Computed values

| Compound | Space group | System | Functional | Remark | Result | measured |
|---|---|---|---|---|---|---|
| PtSnS₄ | C2/m, no. 12 | +3% equibiaxial strain in (001) | PET-MAD-S 1.6+D3(BJ) (machine-learned potential) | - | energy relative to the unstrained cell 11.95 meV/atom; mean in-plane stress, positive in tension 2.848 GPa | - |
| Pb2ZrNbO6 | P4mm | - | GGA-PBE | doubtful: it includes the strain energy of another functional's geometry | formation energy -2.21 eV per atom | - |
| ordered ZnTe₀.₂₅Se₀.₇₅ | R3m, no. 160 | - | MACE-MPA-0+D3(BJ) (machine-learned potential) | - | volume 24.2 Å³ per atom | - |
| Fe | I4/mmm | - | GGA-PBE | - | bulk modulus 192 GPa | Fe (Im-3m): bulk modulus = 172 GPa (polycrystal, 298 K) |
| AgNaCs₂F₆ | Fm3̄m, no. 225 | - | PBE+D4 | - | formation energy -2.12 eV per atom | - |
| AlVLa₂O₆ | P4/mmm, no. 123 | - | PET-OMat-S (machine-learned potential) | - | elastic constant C44 83.77 GPa | - |
| Ga4Se3S | P3m1 | - | SevenNet-l3i5+D3(BJ) (machine-learned potential) | without LO-TO splitting | highest zone-center phonon 300 cm⁻¹ | Ga4Se3S (alloy, P-6m2): highest zone-centre phonon = 324.9 cm⁻¹ (300 K, Raman scattering) |
| TiZrHf₂O₈ | Pmm2, no. 25 | P = 3 GPa | r²SCAN | - | hole mass (harmonic mean over directions) 1.606 m_e | - |
| ZnCdSSe | Pmm2, no. 25 | +1.6% axial strain in the [001] direction | GW (G0W0 from PBEsol) | - | theoretical band gap 1.50 eV | Cd0.5Zn0.5S0.5Se0.5 (wurtzite, P63mc): band gap = 2.43 eV (film, 300 K, optical transmission) |
| Nb₂ScYO₈ | P2, no. 3 | +0.75% equibiaxial strain in (001) | GGA-PBEsol | - | longest distance from Y to its first shell of neighbours 2.580 Å; strain normal to the (001) plane -0.359 % | - |
| ZrAl₂O₅ | Cmcm, no. 63 | +3% equibiaxial strain in (001) | LAK | - | electron effective mass 1.46 electron masses | - |
| GeSb₂Te₄ | - | two-dimensional crystal | MS2 | doubtful | electron affinity 4.68 eV | - |
| HfSi₂N₄ | Pm, no. 6 | - | GGA-PBEsol | - | mean distance from the Hf site to its 4 nearest neighbours 2.007 Å | - |
| AgNb | Pm3̄m, no. 221 | - | PBE+rVV10L | - | volume 17.9 Å³ per atom | - |
| YCl3 | - | sheet | PW91 | - | theoretical smallest direct gap 5.124 eV | - |
| antifluorite K₂Se | - | - | GGA-PBE | - | volume 38.7 Å³ per atom | volume = 37.69 Å³/atom (diffraction) |